| crystal | space group | case | experiment | functional | remark | result |
|---|---|---|---|---|---|---|
| Ca₂CoCuN₂ | Pmmm, #47 | - | - | DFT (LDA) | - | computed E$_{g}$ 0.0 eV |
| PbCdAg$_{2}$S$_{3}$Te | Cm, monoclinic | - | - | DFT-r2SCAN | - | compression modulus 48 GPa |
| IrBa$_{3}$O$_{6}$ | Fm-3m, cubic | - | - | DFT-r2SCAN | - | cell length a 8.815 Å; mass density 6.791 g/cm^3; average nearest-neighbor distance ⟨d$_{NN}$⟩ 2.224 Å |
| Pb$_{2}$CaS$_{3}$ | I4/mmm, tetragonal | - | - | TASK | - | hole eff. mass (directional harmonic avg.) 0.240 mₑ |
| HgMg$_{4}$S$_{2}$Te$_{3}$ | Cm, monoclinic | - | - | MACE-MPA-0 (machine-learned potential) | - | compression modulus 39 GPa |
| MgSbTe2Cl | C2/m | - | - | PET-OMAD-S (machine-learned potential) | - | cell volume per atom 30 Å^3/atom |
| Pt$_{2}$V$_{2}$Se$_{7}$Te | P3m1, trigonal | ferromagnetic order | - | HSE06+D3(BJ) | - | computed E$_{g}$ 0.0 eV |
| AgEuTeF | P4/nmm, tetragonal | +3% [110] uniaxial strain | - | mBEEF | - | largest on-site spin moment 6.764 Bohr magnetons; strain-induced change in total energy 2.620 meV/atom; uniaxial normal stress (compression negative) 1.290 GPa |
| thortveitite-type copper pyroarsenate | - | -1.6% [001] uniaxial strain | unstrained Cu2As2O7 (C2/c): volume = 12.40 Å³/atom (293 K, diffraction) | DFT-r2SCAN | - | cell volume per atom 12 Å^3/atom |
| lead(II) oxide (PbO) | Pmn2$_{1}$, orthorhombic | - | PbO (tetragonal alpha-PbO, P4/nmm): band gap = 1.9 eV (optical measurement) | LMBJ | - | computed E$_{g}$ 2.5 eV |
| orthorhombic tridymite (silica) | C222$_{1}$, orthorhombic | shear strain of +3.6% between the [001] and [100] directions | unstrained SiO2 (amorphous, fused quartz): refractive index = 1.46 (visible); unstrained SiO2 (α-quartz, P3121): exciton binding energy = 0.6 eV (single crystal, approximate, absorption edge minus first exciton peak) | HSE06+BSE | - | lowest direct exciton binding energy 1.339 eV; RI at 589 nm (incl. excitons) 1.524 |
| AlMg$_{4}$Ca$_{5}$ | P4/mmm, tetragonal | - | - | r2SCAN-L | - | cell volume per atom 29 Å^3/atom |
| Al$_{2}$GaSe$_{3}$ | C2/m, monoclinic | same cell size and shape as GaAl$_{2}$Te$_{3}$ | - | HSE06+D3 | - | computed minimum direct energy gap 1.890 eV |
| C$_{10}$F$_{4}$N$_{4}$S$_{4}$ | P2$_{1}$/c, monoclinic | - | - | rVV10 | - | arithmetic mean of the Voigt and Reuss shear moduli 5.06 GPa; Hill-averaged Young's modulus 13.45 GPa; polycrystalline Poisson's ratio ν (Hill average) 0.329 |
| Al5InP2As4 | P3m1 | +2% uniaxial strain along [1-100] | - | SCAN | - | computed E$_{g}$ 1.0 eV |
| NpSn3 | P4/mmm | - | - | MS1 | - | net magnetic moment μ 0.0 Bohr magnetons per atom |
| laitakarite (Bi$_{4}$Se$_{3}$) | - | - | volume = 30.08 Å³/atom (diffraction) | vdW-DF3-opt2 | - | cell volume per atom 30 Å^3/atom |
| OsS$_{2}$Br$_{12}$ | C2/m, monoclinic | at p = 1 GPa | - | r2SCAN+rVV10 | - | d$_{max}$ from S to its first coordination shell 2.266 Å; (V − V$_{0}$)/V$_{0}$ -6.672 % |
| Pt$_{6}$MoNb | P4/mmm, tetragonal | biaxial ε$_{∥}$ = -1%, (001) plane | - | PBEsol+DMFT | - | largest lasting magnetic moment of any d shell in the paramagnetic regime 1.198 Bohr magnetons; largest instantaneous d-shell magnetic moment 2.132 Bohr magnetons; quasiparticle mass enhancement factor m*/m$_{b}$ 1.499 |
| Rh$_{5}$Hf | Cmmm, orthorhombic | - | - | RPA@r2SCAN | - | E$_{form}$ -0.5 eV/atom |
| Sn$_{3}$GeSe$_{4}$ | R3m, rhombohedral | -0.5% [0001] uniaxial strain | - | DFT-PBEsol | - | strain-induced change in total energy 0.071 meV/atom; uniaxial normal stress (compression negative) -0.154 GPa |
| Ca2Ta2O7 | Fd-3m | -1% uniaxial strain along [110] | unstrained Ca2Ta2O7 (Fd-3m): volume = 12.67 Å³/atom (diffraction) | DFT-HSE06 | - | cell volume per atom 13 Å^3/atom |
| HfIr6Sn | P4/mmm | - | - | DFT-HSE06 | - | DOS near E$_{F}$ (about ±0.2 eV) 0.409 states/eV per atom |
| Bi$_{2}$OS$_{2}$ | P4/nmm, tetragonal | -2.25% (001) biaxial strain, out-of-plane dimension fixed | - | rev-vdW-DF2 | - | CBM effective mass 0.22 mₑ |
| Ir$_{3}$Ag$_{3}$Co$_{2}$ | Amm2, orthorhombic | - | - | SCAN+rVV10 | doubtful: it includes the strain energy of another functional's geometry | E$_{form}$ 0.3 eV/atom |
| AlTi$_{5}$ZrP$_{2}$ | Amm2, orthorhombic | - | - | PBEsol+DMFT | - | largest lasting magnetic moment of any d shell in the paramagnetic regime 0.130 Bohr magnetons; largest instantaneous d-shell magnetic moment 1.657 Bohr magnetons; quasiparticle mass enhancement factor m*/m$_{b}$ 1.189 |
| Y$_{2}$S$_{2}$Se | R-3m, rhombohedral | - | - | r2SCAN+D3(BJ) | - | E$_{form}$ -2.3 eV/atom |
| Co2V2Se3S3 | Pm | - | - | DFT (LDA) | doubtful: it includes the strain energy of another functional's geometry | E$_{form}$ -0.7 eV/atom |
| CdMgLi$_{2}$As$_{2}$ | P-4m2, tetragonal | - | - | DFT-r2SCAN | - | wavenumber of the lowest-lying optical phonon at the Brillouin zone centre (negative if imaginary) 88.65 1/cm |
| monteponite (cadmium oxide) | - | biaxial ε$_{∥}$ = +1%, (001) plane | CdO (Fm-3m): smallest direct gap = 2.22 eV (polycrystal, optical, degenerate n-type, annealed at 800 C, Burstein shifted, photocurrent spectroscopy) | DFT-HSE06 | - | computed minimum direct energy gap 2.181 eV; strain-induced change in total energy 1.535 meV/atom; ⟨σ$_{∥}$⟩ (tension positive) 1.840 GPa |
| cobalt monogermanide (CoGe) | P6$_{3}$/mmc, hexagonal | initially P63/mmc | - | RPA@r2SCAN | - | relative total energy (C2/m phase taken as zero) 55.46 meV/atom |
| C$_{6}$H$_{8}$Cl$_{6}$Cu$_{2}$N$_{4}$ | P-1, triclinic | - | - | r2SCAN+D4 | not the ground state | largest on-site spin moment 0.581 Bohr magnetons |